compound & space group & case & lab value & functional & remark & calculated band gap [eV] \\
\hline
wurtzite AlN & No. 186 & on the lattice of GaN & unstrained AlN (2H, P63mc): band gap = 6.2 eV (300 K) & GGA-PBE & - & 3.26 \\
trigonal InGaN$_2$ (indium gallium nitride) & No. 156 & on the lattice of InAlN2 & In0.5Ga0.5N (alloy, wurtzite, P63mc): band gap = 1.75 eV (film, 295 K, optical absorption) & r²SCAN & - & 0.80 \\
trigonal Zn$_2$SeTe & No. 156 & - & ZnSe0.5Te0.5 (alloy, F-43m): band gap = 2.12 eV & LAK & - & 1.16 \\
Ga3Al2P5 & R3m & on the lattice of Ga3Al2As5 & - & PBE0 & - & 2.40 \\
monoclinic CdZn$_3$S$_3$Se & No. 8 & - & - & PBE0@PBE & - & 3.19 \\
orthorhombic Fe$_2$CoPd$_2$Ni intermetallic & No. 38 & +1.5% uniaxial strain along [010] & - & GGA-PBEsol & - & 0.00 \\
zinc-blende ZnS & F-43m & - & band gap = 3.7 eV (zincblende, 300 K) & B3LYP & - & 3.75 \\
tetragonal In$_5$Te$_3$S$_2$ & No. 139 & -4.5% uniaxial strain along [100], other dimensions held & - & GGA-PBEsol & - & 0.00 \\
trigonal Cd$_6$S$_5$Se & No. 156 & +1.6% biaxial strain in the (10-10) plane, other dimensions held & - & GGA-PBEsol & - & 0.61 \\
clinopyroxene MgGeO$_3$ & No. 15 & - & MgGeO3 (Pbca): optical gap = 5.68 eV (polycrystal, 295 K, diffuse reflectance) & RPBE & - & 2.79 \\
cubic perovskite AgMgF3 & Pm-3m & - & - & LDA & - & 1.78 \\
orthorhombic In$_2$AlAs$_3$ (indium aluminum arsenide) & No. 44 & - & - & PBE0@PBE & - & 1.58 \\
InTe & C2/m & -3% biaxial strain in the (001) plane & unstrained InTe (tetragonal TlSe-type, I4/mcm): band gap = 0.4 eV (77 K, scanning tunnelling spectroscopy) & HSE06@PBE & doubtful: the step to a band edge, which was taken from another method's bands, may not hold here & 0.56 \\
tetragonal GeSi$_5$N$_8$ & No. 82 & - & - & HSE06@PBE & - & 5.15 \\
tetragonal perovskite BaTiO$_3$ & - & on the lattice of PbTiO3 & BaTiO3 (P4mm): band gap = 3.3 eV (n-type) & AM05 & doubtful: it relaxed to a cell whose proportions differ from the given one's by over 8% & 1.90 \\
galena (PbS) & Fm-3m & - & band gap = 0.41 eV (bulk) & GW (G₀W₀@PBE) & - & 0.72 \\
tetragonal LiLaTiO$_4$ (lithium lanthanum titanium oxide) & No. 129 & -0.75% biaxial strain in the (001) plane & - & PBE+D3(BJ) & - & 2.43 \\
orthorhombic CaMgSi (calcium magnesium silicide) & No. 62 & -0.75% biaxial strain in the (001) plane & unstrained CaMgSi (Pnma): band gap = 0.26 eV (photoemission) & GGA-PBEsol & - & 0.00 \\
β-Y$_2$Si$_2$O$_7$ & No. 12 & +1.6% uniaxial strain along [001] & - & HSE06@PBE & - & 6.61 \\
monoclinic Ga$_4$AsPSb$_2$ & No. 6 & - & - & LDA & - & 0.00 \\
Pb2SnTiO6 & P4/mmm & - & - & HSE & - & 3.06 \\
LiAg3Rh2O6 & C2/m & - & - & r²SCAN & - & 0.00 \\
tetragonal LiAlI$_4$ (lithium aluminum iodide) & No. 115 & - & - & PBE0 & - & 1.40 \\
tetragonal Na$_4$LiF$_5$ (sodium lithium fluoride) & No. 139 & - & - & HSE06+D3(BJ) & - & 8.24 \\
trigonal In$_2$CS & No. 156 & +2% biaxial strain in the (0001) plane & - & PBE+D3(BJ) & - & 0.00 \\
trigonal Mo$_2$S$_3$Se & No. 156 & +3% uniaxial strain along [1-100] & Mo2S3Se (alloy, P63/mmc): optical gap = 1.79 eV (1 layer, photoluminescence) & rev-vdW-DF2 & - & 0.56 \\
diamond cubic Si & No. 227 & - & band gap = 1.12 eV (cubic, 298 K) & PBE0 & - & 1.93 \\
β-GaAlO$_3$ & No. 12 & -1.5% uniaxial strain along [010] & GaAlO3 (alloy, R-3c): band gap = 6.45 eV (film, XPS energy-loss onset) & PBE0@PBE & - & 5.67 \\
orthorhombic GaAlN$_2$ (gallium aluminum nitride) & No. 31 & - & - & GGA-PBE & - & 2.74 \\
γ-Ge$_3$N$_4$ & No. 227 & at 6 GPa & - & PBE0@PBE & - & 4.17 \\
monoclinic MoSTe & No. 8 & +4.5% uniaxial strain along [001] & - & GW (G₀W₀@PBEsol) & - & 0.71 \\
monoclinic MgZn$_5$O$_6$ (magnesium zinc oxide) & No. 8 & +1.6% biaxial strain in the (001) plane, other dimensions held & - & HSE06@PBE & - & 2.70 \\